DFT results

Within rVV10, triclinic NO2 (P-1) (P = 1.5 GPa) is found to have a volume of 11.8 Å³ per atom. As measured, NO2 (P21/c) at ambient pressure has a volume of 13.54 Å³/atom (228 K, diffraction).
tetragonal FeCo15Ni4 (P4/mmm) (P = 7.5 GPa) was studied in MEAM (force field), where its volume equals 10.7 Å³ per atom.